At the r²SCAN level, the yttrium indium nitride YInN₂ (Pmn2₁) shows an average volume per atom of 15.2 Å³/atom.
According to r2SCAN+rVV10, the indium sulfide In₂S₃ (P-3m1) has an average volume per atom of 23.6 Å³/atom. Measurements on In2S3 (R-3c) find a volume of 21.83 Å³/atom (diffraction).
According to r2SCAN+U, LiCa2Mn2Si5O14(OH) (P-1) has an average volume per atom of 11.4 Å³/atom. As measured, LiCa2Mn2Si5O14(OH) (P-1) has a volume of 11.24 Å³/atom (293 K, diffraction).
According to r²SCAN, the sodium lead promethium oxide NaPb₃PmO₅ (P2₁/m) has an average volume per atom of 21.3 Å³/atom.
At the r²SCAN level, Y₂Ge₃N₆ (Fdd2) shows an average volume per atom of 13.8 Å³/atom.
At the r²SCAN level, the lithium platinum hydride Li₄Pt₉H₂₇ (P-3m1) shows an average volume per atom of 9.1 Å³/atom.
At the r2SCAN+U+rVV10 level, Fe2O3·2H2O (C2) shows an average volume per atom of 10.5 Å³/atom.
According to r²SCAN, the gold tin carbide Au₇Sn₂C (P-1) has an average volume per atom of 19.2 Å³/atom.
According to r2SCANh, MgScHfTiO6 (R3) has an average volume per atom of 11.2 Å³/atom.
According to HSE06, K₈Sr₂W₄ReO₂₀(AsO₄) (P1) has an average volume per atom of 19.9 Å³/atom.
At the r2SCAN+rVV10 level, Ge₂SiS₆ (I-42d) shows an average volume per atom of 22.8 Å³/atom.
At the rev-vdW-DF2 level, the tantalum niobium telluride TaNb₂Te₅ (C2/m) shows an average volume per atom of 25.5 Å³/atom.